At the r²SCAN level, FeCoPt (space group P63/mmc) shows a magnetic moment of 1.7 μ_B/atom.

According to r²SCAN, PdSnS (space group Pca21) has a volume of 20 Å^3/atom.

According to HLE16, Li2PbSnS2Se2 (space group P2) (ordered, space group P2, 44% unlike pairs) has an average electron effective mass of 0.86 m0.

According to PBEsol, Bi-IV (uniaxially strained by +1.5% along [001]) has a density of states within about 0.2 eV of the Fermi energy of 0.572 states/eV per atom and a uniaxial normal stress (compression negative) of 0.825 GPa.

At the LDA level, Ba4Co (space group Pm-3m) shows a calculated VBM–CBM gap of 0.0 eV.

According to HISS, WC-type VC has a C13 of 116.4 GPa, a C33 of 847.4 GPa, a C44 of 134.4 GPa, a largest local spin magnetic moment μ_spin of 0.897 Bohr magnetons, a Poisson's ratio (Voigt–Reuss–Hill average) of 0.242 and a longitudinal acoustic velocity (polycrystalline average) of 9.880 km/s. Measurements on VC (cubic, Fm-3m) find a Poisson's ratio of 0.22.

At the HSE06 level, MnFeAu4Pd3 (space group P-1) (ordered, space group P-1, 100% unlike pairs) shows a density of states within about 0.4 eV of the Fermi energy of 0.294 states/eV per atom, a spin polarisation in the vicinity of the Fermi level of -17.27 % and a largest local spin magnetic moment μ_spin of 4.515 Bohr magnetons.

At the r2SCAN-L level, Ag2CdSiSe3Te (space group Cm) shows a hole effective mass mh* harmonically averaged over directions of 0.922 m0.

According to HSE06, BaAgN (space group C2/c) has a calculated minimum direct band gap of 1.200 eV.

According to PBEsol, Mg2Hg2ZnTe5 (space group I-4m2) (under biaxial strain of -1% in the (001) plane) has a hole effective mass mh* harmonically averaged over directions of 0.162 m0, a strain energy of 0.881 meV per atom and a ⟨σ∥⟩ (tension positive) of -0.425 GPa.

At the HSE06 level, Sr4ZnCdO6 (space group C2/m) (under 6 GPa pressure) shows a volume of 15 Å^3/atom.

At the rVV10 level, CBr3F (space group Pnma) (under 6 GPa pressure) shows a calculated VBM–CBM gap of 2.9 eV.

According to r2SCAN+SOC, CaCuO2 (space group Pmmn) has a magnetic moment of 0.2 μ_B/atom.

According to r²SCAN, Mo5Ag3 (space group C2/m) has a density of states within about 0.2 eV of the Fermi energy of 0.811 states/eV per atom.

According to MACE-MPA-0 (machine-learned potential), BaCaO2 (space group P4/mmm) has a C44 of 47.08 GPa, a Poisson's ratio (Voigt–Reuss–Hill average) of 0.255, a longitudinal acoustic velocity (polycrystalline average) of 5.544 km/s, a polycrystalline transverse sound velocity of 3.180 km/s and a Debye temperature (elastic) of 398.0 K.

According to r²SCAN, Hg2Be2S3Te (space group Cm) has a formation energy from the elements of -0.5 eV/atom.

According to r²SCAN, CdSnO2 (space group I-42d) (at the lattice parameters of CdZnO2) has a mean NN distance of 2.077 Å and a mean distance between the tin site and the 4 closest atoms of 2.069 Å.

At the r2SCAN+rVV10 level, ReW2S2Se4 (space group P3m1) shows a density of 8.326 g/cm³, a mean NN distance of 2.485 Å, a length of lattice vector a of 3.301 Å, a length of lattice vector c of 19.73 Å and a mean distance between the tungsten site and the 6 closest atoms of 2.533 Å.

At the LDA level, InGaSb2 (space group P3m1) shows a modulus of rigidity (Hill average) of 25.15 GPa, a Hill Young's modulus EH of 64.55 GPa, a C11 of 84.89 GPa, a C12 of 34.84 GPa, a C13 of 26.04 GPa and a C33 of 103.5 GPa.

According to HSE06, In2W3O12 (space group Pbcn) has a volume of 19 Å^3/atom. As measured, In2W3O12 (Pbcn) has a volume of 18.38 Å³/atom (diffraction).

According to r²SCAN, ScHfGa4 (space group F-43m) (on the lattice of ScHfAl4) has a density of states within about 0.2 eV of the Fermi energy of 0.354 states/eV per atom.

At the PBEsol level, Ce2IrGe (space group P21/m) (on the lattice of La2IrGe) shows a mean NN distance of 2.851 Å and a mean distance between the cerium site and the 7 closest atoms of 3.118 Å.

According to PBEsol, TiVCr2N4 (space group Pmmm) (at 6 GPa) has a volume of 9 Å^3/atom.

According to LDA, CoAg (space group R-3m) (under 2 GPa pressure) has a magnetic moment of 0.8 μ_B/atom.